Crystal & Symmetry & Case & Theory & Remark & Result & lab value \\
\hline
Sn8Au4CuCo & P-1 & - & SevenNet-0 (machine-learned potential) & - & aggregate shear-wave velocity V_S 1.130 km s⁻¹; θ_D from the mean sound velocity 134.4 K & - \\
Ni2Co2Ru3(010) surface & Cm & film 6.4 angstroms in thickness & HISS & doubtful: the run may have ended in a false, metastable or unconverged electronic or spin state & DOS within ~0.2 eV of E_F 0.263 states/eV per atom; spin polarization near the Fermi level -4.47 %; max. atomic spin moment m_s 2.458 Bohr magnetons & - \\
Pb2SnGe2Si & Cm & - & r²SCAN+rVV10 & - & DOS within ~0.4 eV of E_F 0.160 states/eV per atom & - \\
Ta2GaC MAX phase & P63/mmc & P substituting for C, 1 in 8 & r²SCAN+SOC & - & DOS within ~0.4 eV of E_F 0.389 states/eV per atom & - \\
Sc3InAl2N6 & Pmmm & Sn substituting for Al, 1 in 8 & vdW-DF2 & doubtful: it includes the strain energy of another functional's geometry & energy of substitution 4.70 eV & - \\
CuNi2Ru & P4/mmm & - & BEEF-vdW & doubtful: it includes the strain energy of another functional's geometry & formation energy 0.09 eV per atom & - \\
Co2ZrAs2(100) surface & P4/nmm & film 5.9 angstroms in thickness & PBEsol & - & work function φ 4.50 eV & - \\
ZnIrSr2 & R3m & - & HLE17 & - & DOS within ~0.2 eV of E_F 0.692 states/eV per atom; average electron speed at the Fermi level 4.198 10⁵ m/s & - \\
CoAgAl2 & Fm-3m & (110) surface, 6.4 Å film & TASK & - & work function φ 4.48 eV & - \\
Pt2MgSrSi2 & P-3m1 & neutral v_Sr, supercell size: 54 atoms, reference: pure elements & OFR2 & doubtful: it includes the strain energy of another functional's geometry & energy of formation 3.84 eV & - \\
Zn3CdSe2Te2 & Amm2 & - & r2SCAN & - & a 4.232 Å; lattice constant b 8.540 Å; c lattice constant 12.00 Å & - \\
Pt3Ru5 & Cmm2 & - & SOGGA & - & DOS within ~0.4 eV of E_F 1.210 states/eV per atom & - \\
K2H6SnO6 & R-3 & - & r2SCAN & - & a 6.560 Å & a = 6.54 Å (Na2Sn(OH)6 type) \\
AlAg & Fmm2 & Cu_Ag (site 2 of 4), 1 out of 12 & PBEsol & doubtful: it relaxed to a cell whose proportions differ from the given one's by over 8% & DOS within ~0.4 eV of E_F 0.352 states/eV per atom & - \\
HfGeSi2O8(010) surface & Cmm2 & film 9.5 angstroms in thickness & HISS & - & calculated energy band gap 5.26 eV & - \\
W2C (tungsten hemicarbide) & P-31m & - & r²SCAN+rVV10 & - & DOS within ~0.4 eV of E_F 0.524 states/eV per atom & - \\
HfZr3WC5 & R3m & neutral Zr vacancy (site 1 of 3), 30-atom cell, from the pure elements & PET-MAD-S 1.6 (machine-learned potential) & - & energy of formation 8.89 eV & - \\
VLuO3 perovskite(100) surface & - & film 8.3 angstroms in thickness & HSE06 & - & surface formation energy 1.46 J m-2 & - \\
ZnCdSe2 & C2 & neutral Zn_i, cell size N_atoms = 36 & HISS & - & calculated widest DOS gap near the Fermi level E_F 0.946 eV; calculated electronic gap between occupied and empty levels 0.481 eV & undoped ZnCdSe2 (alloy, F-43m): band gap 2.1 eV (experimental value quoted from Adachi's 2009 compilation) \\
Sn4CuCo2 & R-3m & - & MACE-MPA-0 (machine-learned potential) & - & compression modulus 90 GPa & - \\
Cu2PrSi2(100) surface & I4/mmm & film 4.0 angstroms in thickness & r2SCAN & - & work function φ 3.72 eV & - \\
PtRh2Mg & P4/mmm & neutral v_Mg, supercell size: 32 atoms, reference: pure elements & HSE06 & doubtful: it includes the strain energy of another functional's geometry & energy of formation 3.49 eV & - \\
CaNiIn2 & - & (001) film, about 8 Å thick, with Cd for the outermost In & PBEsol & - & DOS within ~0.2 eV of E_F 0.545 states/eV per atom & - \\
AgInSe2 & R-3m & Cl substituting for Se, 1 in 26 & PBEsol & - & a 3.940 Å; c lattice constant 19.41 Å; mean dopant–neighbour distance over the 6 closest atoms 2.882 Å; ΔV_atom/V_atom 0.308 % & - \\
BaCa2ZnSe4 & Cmcm & neutral Ca-on-Zn antisite, 32-atom cell, from the pure elements & PET-OMat-S (machine-learned potential) & - & energy of formation -1.33 eV & - \\
ZrCa2O4(100) surface & Pbam & film 11.4 angstroms in thickness & PBEsol & - & E_vac − E_CBM 2.95 eV & - \\
UNi2P2 & I4/mmm & neutral P vacancy, 25-atom cell, from the pure elements & PET-OMat-S (machine-learned potential) & - & energy of formation 2.41 eV & - \\
Hf4ZrS4Se6 & Cm & - & PET-OMat-S+D3(BJ) (machine-learned potential) & - & average volume per atom 23.3 Å³/atom & - \\
MgAu2F8 & P21/c & Cl substituting for F (site 1 of 4), 1 in 32 & r²SCAN+D3(BJ) & - & energy of substitution 1.67 eV & - \\
YSi2 (yttrium disilicide) & P6/mmm & In_Y, 1 out of 8 & PET-OMAD-S (machine-learned potential) & - & energy of substitution 3.36 eV & - \\
TiCuAl5 & R3m & neutral O interstitial, 28-atom cell, from the pure elements & MACE-MPA-0 (machine-learned potential) & - & energy of formation -3.70 eV & - \\
CrMo2NbN4 & P3m1 & F_N (next to 6 Mo), 1 out of 16 & r2SCAN & - & a 2.844 Å; c lattice constant 11.30 Å; mean dopant–neighbour distance over the 6 closest atoms 2.360 Å; ΔV_atom/V_atom 2.150 % & - \\